Computed values

| formula | space group | case | theory | remark | result | expt. |
|---|---|---|---|---|---|---|
| In₅GaN₃As₃ | P3m1, #156 | pressurized to 5 GPa | rev-vdW-DF2 | - | mean density of states in a window of roughly ±0.4 eV centred on EF 0.293 states/eV per atom | - |
| Ir3Co4 | R3m | - | DFT-r2SCAN | - | mean density of states in a window of roughly ±0.2 eV centred on EF 0.929 states/eV per atom; electron spin polarization in an energy window around EF -39.96 %; maximum site-projected spin moment 2.024 Bohr magnetons | - |
| Pb2GeO4 | I4/mmm | - | MS0 | - | atomic volume 13.7 Å³/atom | - |
| Ba2La2O5 | P21/c | - | SevenNet-l3i5 (machine-learned potential) | without LO-TO splitting | top zone-centre optical mode 480 cm-1 | - |
| Zn2SeTe | Cm | - | PET-OMat-S (machine-learned potential) | - | heat of formation -0.56 eV/atom | - |
| TiAl₂ | Pmmn, #59 | (001) biaxial strain, ε = +0.75% | PET-OMAD-S (machine-learned potential) | - | ΔE vs. the undeformed cell 1.097 meV/atom; half-trace of the in-plane stress tensor (compression negative) 1.432 GPa | - |
| AgAuGa₈ | C222, #21 | - | rVV10 | doubtful | mean density of states in a window of roughly ±0.2 eV centred on EF 0.388 states/eV per atom | - |
| PtCoNi₂Si₈ | R3̄m, #166 | pressurized to 6 GPa | BEEF-vdW | - | atomic volume 13.5 Å³/atom | - |
| LaPd₄Al₃ | C2/m, #12 | under biaxial strain of +2% in the (0001) plane, other dimensions fixed | DFT-PBEsol | doubtful: it relaxed to a cell whose proportions differ from the given one's by over 8% | mean density of states in a window of roughly ±0.2 eV centred on EF 0.512 states/eV per atom; ΔE vs. the undeformed cell 12.17 meV/atom; half-trace of the in-plane stress tensor (compression negative) 5.467 GPa | - |
| MoNiAg₂Al₆ | Amm2, #38 | pressurized to 6 GPa | HISS | - | calculated band gap 0.00 eV | - |
| CoPtAgCu | Pmm2, #25 | - | SevenNet-0 (machine-learned potential) | - | incompressibility 151 GPa | - |
| TiSe2 | P63mc | +1.6% biaxial strain in the (0001) plane | r2SCAN+D3(BJ) | - | atomic volume 22.7 Å³/atom | unstrained TiSe2 (P-3m1): volume 21.80 Å³/atom (diffraction) |
| IrMn | P4/mmm, #123 | (001) biaxial strain, ε = +1% | PBEsol+DMFT | - | maximum PM-phase persistent d-shell moment 2.063 Bohr magnetons; instantaneous d-shell moment (maximum over sites) 2.770 Bohr magnetons | - |
| TiMo2TaSi4 | Pmm2 | - | DFT-HSE06 | doubtful | mean density of states in a window of roughly ±0.2 eV centred on EF 0.265 states/eV per atom | - |
| In4BAs3Sb2 | Cm | +1% biaxial strain in the (001) plane | DFT-HSE06 | - | calculated band gap 0.20 eV | - |
| CaPAsO₆ | P312, #149 | - | vdW-DF | - | electron effective mass 0.60 m₀ | - |
| WAlCu | I4mm, #107 | - | DFT-r2SCAN | - | mean density of states in a window of roughly ±0.2 eV centred on EF 0.363 states/eV per atom; average vF 5.482 10⁵ m/s | - |
| VPt2S2Se4 | P-3m1 | spins alternating (0001) planes | rev-vdW-DF2 | - | net magnetic moment μ 0.00 μB/atom | - |
| Pb₃In₂Zn₂P₄ | P3̄m1, #164 | cell parameters taken from Pb₃Ag₂Zn₂P₄ | DFT-r2SCAN | - | mean density of states in a window of roughly ±0.4 eV centred on EF 0.216 states/eV per atom | - |
| Pb₂ZnHgTe₄ | P2/m, #10 | - | PET-OMAD-S (machine-learned potential) | without LO-TO splitting | top zone-centre optical mode 122 cm-1 | - |
| P₂O₃ | P2₁/m, #11 | - | rev-vdW-DF2 | - | electron effective mass 1.87 m₀ | - |
| Sc₆MnGeN | F4̄3m, #216 | - | DFT-PBEsol | - | heat of formation -0.63 eV/atom | - |
| HfPt₂Se₅Te | P3m1, #156 | cell parameters taken from VPt₂Se₅Te | HISS | - | calculated band gap 0.00 eV | - |
| wolframite-type InTaO₄ | - | (001) biaxial strain, ε = +0.5% | DFT-HSE06 | - | calculated band gap 5.26 eV | - |